DFT results

Si5Ge (space group P2_1, monoclinic) by r²SCAN => density 3.148 g/cm^3, mean nearest-neighbor separation 2.384 Å, lattice constant a 5.720 Å, lattice parameter b 5.720 Å, cell length c 6.871 Å, cell angle beta (conventional cell) 90.40 degrees
Fe3Ni (space group Pmmm, orthorhombic) by EAM (force field) (remark: doubtful: it relaxed to a cell whose proportions differ from the given one's by over 8%) => cell volume per atom 11.5 Å3/atom
NbCa3O4 (space group P2/c, monoclinic) by PBEsol => ΔEf -2.64 eV atom⁻¹
PbInNb (space group Cmcm, orthorhombic), on the lattice of NbInSn by PBEsol => computed E_gap 0.00 eV
BiIrTe (space group Pca2_1, orthorhombic) by optB88-vdW (remark: doubtful: it includes the strain energy of another functional's geometry) => ΔEf -0.07 eV atom⁻¹
LaCu2In3 (space group P6/mmm) by r²SCAN => density of states within about 0.2 eV of the Fermi energy 0.355 states/eV per atom, Hill-averaged shear modulus GH 41.71 GPa, Young's modulus E in the Hill approximation 106.2 GPa, c11 124.8 GPa, c12 53.40 GPa, c13 51.49 GPa
YTeI (space group Pmmn, orthorhombic) by HSE06+D3 => computed E_gap 2.13 eV
Pd4Ru2Sc3Zr3 (space group I4/mmm, tetragonal) by HISS => computed E_gap 0.00 eV
ScAlF6 (space group Fm-3m) by PBEsol => Voigt-Reuss-Hill Poisson ratio ν_VRH 0.287, vL (polycrystal) 8.150 km/s, transverse wave speed cT in a polycrystalline solid 4.455 km/s, Debye characteristic temperature from elastic data 615.3 K
BiAuBa2 (space group Fm-3m, cubic) by LDA => cell volume per atom 33.4 Å3/atom
Sn2BaGe2 (space group I4/mmm, tetragonal) by r²SCAN => cell volume per atom 28.6 Å3/atom
MgTiGa2 (space group P4/mmm) by MS2 => density of states within about 0.2 eV of the Fermi energy 0.360 states/eV per atom, ⟨vF⟩ 5.540 10⁵ m/s
InLa3S (space group Pm-3m, cubic) by LDA => density of states within about 0.2 eV of the Fermi energy 0.634 states/eV per atom, Hill-averaged shear modulus GH 28.25 GPa, Young's modulus E in the Hill approximation 73.30 GPa, c11 152.4 GPa, c12 14.23 GPa, c44 13.96 GPa
AuRh3Ta2 (space group Pm, monoclinic) by r²SCAN+D3(BJ)-ATM => density of states within about 0.4 eV of the Fermi energy 0.610 states/eV per atom, mixing energy relative to TaRh2 and TaAu2 in the Cmcm structure -11.63 meV atom⁻¹
Ca4H6BrCl (space group C2/m, monoclinic) by r²SCAN => cell volume per atom 14.5 Å3/atom
3R-MoS2, -1.6% biaxial strain in the (0001) plane by r²SCAN+D3(BJ) => cell volume per atom 17.4 Å3/atom [expt.: unstrained MoS2 (R3m): volume = 17.73 Å³/atom (diffraction)]
Bi2In2PdAg (space group F222, orthorhombic) by HSE06 => lowest zone-center optical phonon frequency (negative if imaginary) 41.75 1/cm
Cu2CdGeSe2Te2 (space group Fmm2) by TM => density of states within about 0.2 eV of the Fermi energy 0.041 states/eV per atom
Al3PdTaTi (space group Amm2, orthorhombic) by LDA => density of states within about 0.2 eV of the Fermi energy 0.461 states/eV per atom
Ag3K3AsP (space group R3m, rhombohedral) by HSE06 => computed E_gap 1.80 eV
AgRb2Sb (space group Cmcm, orthorhombic) by r²SCAN => ΔEf -0.49 eV atom⁻¹
ordered Ga0.2Al0.8N (space group I4/m, tetragonal), at 16 GPa by PBEsol (remark: doubtful: two programs disagree under PBEsol) => direction-averaged lattice contribution to the thermal conductivity at 300 K 47.30 W/m-K, κL,c(300 K) 47.77 W/m-K, directionally averaged lattice thermal conductivity at 300 K without isotope scattering 47.78 W/m-K
Cu2NaKSe2 (space group P-3m1, trigonal), -3% biaxial strain in the (0001) plane by r²SCANh => computed E_gap 1.22 eV
MgYGaO4 (space group Imma) by HLE17 => computed E_gap 3.40 eV
M'-TaGdO4, +2% biaxial strain in the (001) plane, other dimensions held by r²SCAN => maximum local spin moment 6.933 μ_B, strain energy per atom 10.33 meV atom⁻¹, mean in-plane stress (negative in compression) 6.179 GPa
Mg3GaN3 (space group P4/mmm) by r²SCAN (remark: doubtful) => lowest zone-center optical phonon frequency (negative if imaginary) 134.3 1/cm
HfSeTe (space group P3m1, trigonal), at 6 GPa by r²SCAN+D3(BJ) => cell volume per atom 24.4 Å3/atom
Al2NiIr2Zr3Mg (space group Amm2, orthorhombic) by r²SCAN => ΔEf -0.77 eV atom⁻¹
Hf2Y2O7 (space group C2/m, monoclinic) by r²SCAN => cell volume per atom 16.1 Å3/atom
SnMg4Se2Te3 (space group R3m, rhombohedral), +2% biaxial strain in the (0001) plane by r²SCAN+rVV10 => computed E_gap 0.27 eV
ZrW2O8 (space group P-3m1) by HSE06+D3 (remark: doubtful: two programs disagree under rVV10) => lattice constant a 5.882 Å, cell length c 6.184 Å
Fe2LiIO6 (space group R3, rhombohedral), on the lattice of LiNi2IO6 by r²SCAN => net magnetic moment μ 0.00 μB per atom